Simulation summary

Li2Mo2O11Se2 in Pmn21 / LDA / a-axis length 8.132 Å / unit-cell parameter b 16.302 Å / c-axis length 18.811 Å
OsGe2 in C2/m / HSEsol / calculated minimum vertical gap between the valence and conduction bands 0.85 eV
FeGa3 in P42/mnm / vdW-DF3-opt2 / formation enthalpy -0.23 eV atom⁻¹ [experiment: formation enthalpy = -99.2 kJ/mol (powder, 298 K, direct synthesis calorimetry)]
CsCl-type TlBr in Pm-3m / optB88-vdW / single-crystal elastic constant C33 41.9 GPa / single-crystal elastic constant C44 9.3 GPa / single-crystal elastic constant C66 9.3 GPa [experiment: C44 = 7.56 GPa (cubic, single crystal, 293 K)]